First-principles data

| Compound | Space group | System | experiment | Method | Remark | Calculated band gap [eV] |
|---|---|---|---|---|---|---|
| K2SiF6 | Fm-3m, #225 | - | optical gap = 9.6 eV (powder, 7.3 K, exciton peak in synchrotron VUV luminescence excitation spectrum) | GGA-PBE | - | 8.16 |
| ordered Hf0.5Ti0.5O2 | P4/nbm, #125 | - | Hf0.5Ti0.5O2 (orthorhombic, Pbcn): optical gap = 3.42 eV (nanostructure, nanocrystalline sputtered film, allowed indirect transition, optical transmission) | GGA-PBEsol | - | 2.96 |
| SnSi3 | R3m | - | - | GW (G0W0@PBE) | - | 0.65 |
| hexagonal H2CdO2 | - | -0.5% uniaxial strain along [0001] | H2CdO2 (P-3m1): band gap = 4.45 eV (nanostructure, 40 nm, optical absorption) | GW (G0W0@PBE) | - | 3.26 |
| Tl2ClI | Amm2 | - | - | revPBE | - | 1.67 |
| Bi2FeAlO6 | R3, #146 | +2% biaxial strain in the (0001) plane | - | HSE | not the ground state | 3.02 |
| ordered Sn2.5Ge0.5C2 | Imm2, #44 | - | - | LDA | - | 0.00 |
| ScAl2BN4 | Pm, #6 | - | - | GGA-PBEsol | - | 2.05 |
| ordered MgSe0.25Te0.75 | P-4m2, #115 | +0.75% biaxial strain in the (100) plane | - | HSE06@PBE | - | 2.91 |
| trigonal Se | P3221, #154 | +1.5% uniaxial strain along [11-20] | unstrained Se (P3121): band gap = 1.74 eV | LDA | - | 0.41 |
| BaAg2SnSe4 | I222 | -3% uniaxial strain along [001] | unstrained BaAg2SnSe4 (orthorhombic, I222): band gap = 1.42 eV | GGA-PBEsol | - | 0.00 |
| cubic perovskite CsCdF3 | Pm-3m | +1% biaxial strain in the (001) plane | - | HSE06@PBE | - | 5.27 |
| PtAgSnSb | Pmn21, #31 | - | - | r²SCAN | - | 0.00 |
| cubic perovskite PbSnO3 | - | - | PbSnO3 (Fd-3m): band gap = 2.8 eV (powder, UV-vis diffuse reflectance) | optB88-vdW | - | 0.85 |
| Ba3N | P63/mcm | +1% uniaxial strain along [0001], other dimensions held | unstrained Ba3N (P63/mcm): band gap = 0 eV (metallic, no gap) | PBE+D3 | - | 0.00 |
| rhombohedral BiFeO3 | R3c | +2.4% biaxial strain in the (0001) plane, other dimensions held | - | GGA-PBEsol | - | 0.92 |
| W2SeTe3 | P3m1 | - | - | HSE03 | - | 0.66 |
| akimotoite (MgSiO3) | - | -1% biaxial strain in the (0001) plane | unstrained MgSiO3 (enstatite, Pbca): band gap = 8.8 eV (300 K, normal-incidence specular reflectance) | GW (G0W0@PBEsol) | - | 8.60 |
| ZrWMo | Imma | +0.5% biaxial strain in the (001) plane | - | GGA-PBEsol | - | 0.00 |
| MnSe | P63/mmc, #194 | - | MnSe (NaCl type, Fm-3m): band gap = 2.5 eV | HSE | not the ground state | 0.00 |
| InGa2Al2Sb5 | Imm2, #44 | - | - | PBE+D3 | doubtful: the gap is so narrow that the bands may be crossed or inverted | 0.11 |
| InGaO3 | R32, #155 | -2.25% biaxial strain in the (10-10) plane, other dimensions held | unstrained InGaO3 (β-Ga2O3 type, C2/m): band gap = 3.3 eV (approximate) | GGA-PBE | - | 1.69 |
| InGaAl2N4 | Pm, #6 | +4.5% shear strain between [001] and [010] | - | HSE06@PBE | - | 2.70 |
| TlSe | F-43m, #216 | - | TlSe (I4/mcm): band gap = 0.74 eV (298 K) | LDA | - | 0.00 |
| TiSe2 | - | sheet | - | GGA-PBE | - | 0.48 |
| Pb2HfTiO6 | P4/mmm, #123 | - | - | BLYP | - | 1.65 |
| BaBiO2Cl | Cmcm, #63 | on the lattice of PbBiO2Cl | unstrained BaBiO2Cl (Cmcm): band gap = 3.71 eV (powder, UV-vis diffuse reflectance) | PBE0@PBE | - | 5.30 |
| HfSnSSe3 | P3m1, #156 | at 3 GPa | - | B3LYP | - | 1.13 |
| GaAlAsSb | P3m1, #156 | -1.6% biaxial strain in the (0001) plane | - | GW (G0W0@PBE) | - | 0.90 |
| RbLiTa2O6 | Amm2, #38 | - | - | WC | - | 2.45 |
| ordered Al0.25In0.75P | P-43m, #215 | - | Al0.25In0.75P (alloy, P63mc): band gap = 2.05 eV (nanostructure, 300 K, cathodoluminescence) | GGA-PBEsol | - | 1.09 |
| Zn4HfSiO8 | I-4, #82 | - | - | HSE06@PBE | - | 4.28 |